{"formula": "WOBr3", "sg": "Immm", "xc": "DFT (PBEsol)", "calculated least direct gap [eV]": 0.58}
{"formula": "PbTl2Sb", "sg": "P4/nmm", "xc": "PBEsol, at 300 K with vibrations", "volume at 300 K with vibrations by PBEsol [Å³ per atom]": 29.78}
{"formula": "Pb2NaSbTe4", "sg": "C2/m", "xc": "r2SCAN+rVV10", "volume [Å³ per atom]": 32.6}
{"formula": "SnNb2Ta", "sg": "P42/mmc", "xc": "linear response in PBEsol", "electron-phonon coupling λ": 1.37}
{"formula": "NbInS2", "sg": "R-3m", "xc": "r2SCAN meta-GGA", "net moment [μB per atom]": 0.00}
{"formula": "Pb2CsCl4F", "sg": "I4/mcm", "xc": "r2SCAN+rVV10", "volume [Å³ per atom]": 27.9}
{"formula": "ordered Hf0.5Zr0.5O2", "sg": "P21/c", "xc": "r2SCAN with independent particles and HSE06's gap, at 589 nm", "birefringence at 589 nm, if that lies below the direct gap": 0.116, "refractive index at 589 nm, if that lies below the direct gap": 2.08}
{"formula": "SrPtP", "sg": "P63/mmc", "xc": "r2SCAN, from the Fermi surface", "mean plasma frequency [eV]": 5.07}
{"formula": "Cs2Na3(CN2)2(N3)", "sg": "Cm", "xc": "DFT (PBEsol)", "density [g/cm³]": 3.37}
{"formula": "ZrNb4", "sg": "I4/mmm", "xc": "r2SCAN meta-GGA", "net moment [μB per atom]": 0.00}
{"formula": "ecandrewsite (TiZnO3)", "xc": "vdW-DF3-opt2", "volume [Å³ per atom]": 10.4}
{"formula": "half-Heusler BiNiMg", "xc": "isotropic Eliashberg theory in PBEsol", "superconducting temperature by isotropic Eliashberg theory [K]": 0.0}
{"formula": "AuPd2Ca2", "sg": "Immm", "xc": "r2SCAN meta-GGA", "calculated band gap [eV]": 0.00}
{"formula": "NaB2P2", "sg": "Pmm2", "xc": "r2SCAN meta-GGA", "energy of formation [eV per atom]": -0.20}
{"formula": "LiGe", "sg": "P4/mmm", "xc": "DFT (PBEsol)", "resistivity at 300 K of a square wire 8 nm wide [μΩ cm]": 10.7}
{"formula": "MgNaF3", "sg": "P4/mbm", "xc": "r2SCAN meta-GGA", "energy of formation [eV per atom]": -3.49, "observed": "MgNaF3 (Pnma): formation enthalpy -1716 kJ/mol (298 K)"}
{"formula": "Sn4Ca3Te7", "sg": "R-3m", "xc": "r2SCAN+rVV10", "energy of formation [eV per atom]": -0.94}
{"formula": "ZnLiPS4", "sg": "I-4", "xc": "r2SCAN+rVV10", "energy of formation [eV per atom]": -0.79}
{"formula": "Hf2BBi", "sg": "R-3m", "xc": "r2SCAN+rVV10", "net moment [μB per atom]": 0.00}
{"formula": "Hg3O8N2", "sg": "R-3m", "xc": "r2SCAN+rVV10", "volume [Å³ per atom]": 13.2, "observed": "Hg3O8N2 (Pbca): volume 14.07 Å³/atom (diffraction)"}
{"formula": "NbLiSi2P4", "sg": "P63/mmc", "xc": "r2SCAN+rVV10", "energy of formation [eV per atom]": -0.47}
{"formula": "AuYSi", "sg": "P63mc", "xc": "DFT (PBE)", "net moment [μB per atom]": 0.00}
{"formula": "HfZnF6", "sg": "R-3", "xc": "DD-r2SCANH with spin-orbit coupling", "excess of the least direct gap over the band gap by DD-r2SCANH [eV]": 0.50}
{"formula": "CuLiO2", "sg": "P21/c", "xc": "r2SCAN meta-GGA", "electronic permittivity": 10.80}